With PBEsol, we obtain for Sc3In3SnSe8 in R-3m, No. 166 a density of states within about 0.4 eV of the Fermi energy of 0.216 states/eV per atom, a polycrystalline shear modulus in the Voigt-Reuss-Hill approximation of 22.93 GPa, an E_VRH of 57.61 GPa, an elastic tensor component C11 of 82.86 GPa, an elastic tensor component C12 of 24.76 GPa and an elastic tensor component C13 of 26.67 GPa.
Calculations on ordered Sn0.375Ge0.625Se in P1, No. 1 with HSE06 (remark: doubtful: it includes the strain energy of another functional's geometry) yield a relative energy vs. the Cm ordering with 75% heteroatomic pairs of -2.945 meV/atom.
Calculations on MgPbSn2Te4 in Cmmm with HSE06 (remark: doubtful: it includes the strain energy of another functional's geometry) yield an energy difference ΔE with respect to the P2/m ordered configuration of -16.30 meV/atom.
Calculations on Ag3AsS4 in I-42m, No. 121 with r2SCANh yield a theoretical smallest valence-to-conduction band gap at the same k-point of 1.409 eV.
Calculations on C14H12O8S4 in P-1, No. 2 with r2SCAN+D3(BJ) yield a lattice parameter a of 6.854 Å, a lattice constant b of 7.762 Å, a c-axis lattice parameter of 8.378 Å, a density ρ of 1.724 g/cm3, an average nearest-neighbor distance of 1.249 Å and a shortest H–X distance (X in the first shell) of 1.086 Å. As measured, C14H12O8S4 (P-1) has a = 6.867, b = 7.878, c = 8.434 Å (single crystal, 100 K, single-crystal X-ray diffraction, on the paper's own axes).
With PBEsol, we obtain for CdGa4Bi4Se in R3m, No. 160 an atomic volume of 31 A^3/atom.
With r²SCAN, we obtain for ordered Mg0.25Zn0.75O in Pmc21, No. 26 (+1.5% shear strain between [010] and [001]) an average nearest-neighbor distance of 1.968 Å, a shortest O–X distance (X in the first shell) of 1.957 Å and a first-shell O bond distance (max.) of 1.988 Å.
With r²SCAN, we obtain for C40 MoSi2 (+0.8% biaxial strain in the (10-10) plane) an atomic volume of 13 A^3/atom. Measurements on unstrained MoSi2 (I4/mmm) find a volume of 13.42 Å³/atom (diffraction).
With r2SCAN+D3(BJ), we obtain for C5H4N2O3S2 in P-1 (at 1 GPa) an orientationally averaged effective hole mass (harmonic average) of 1.693 m_0.
With PET-MAD-S 1.6 (machine-learned potential), we obtain for V6AlSn in P-3, No. 147 an E_f of -0.1 eV per atom.
With r2SCAN+D3(BJ), we obtain for C10H8BrNO2S in P-1, No. 2 an E_f of -0.1 eV per atom.
With r²SCAN, we obtain for Cu7Ag2 in P-31m, No. 162 a density ρ of 9.486 g/cm3, an average nearest-neighbor distance of 2.541 Å, a lattice parameter a of 4.578 Å, a c-axis lattice parameter of 6.371 Å and an average Cu-site bond length (12 nearest neighbors) of 2.621 Å.
Calculations on Mg2Sn3ZnO6 in Pm, No. 6 with HSE06 yield a theoretical E_gap of 1.9 eV.
Calculations on MgHf2Ni9 in P4/mmm (+0.8% biaxial strain in the (001) plane) with r²SCAN yield a strain along the (001) plane normal of -0.858 %.
Calculations on YScTl2Se4 in P2/m with MS1 yield an E_f of -1.4 eV per atom.
With G0W0+BSE, we obtain for beta-acetonitrile (C2H3N) in Cmc21 (at 4 GPa) a lowest direct exciton binding energy of 2.738 eV, an E_X (lowest bright state) of 7.716 eV and a 589 nm refractive index with excitonic contributions included of 1.638.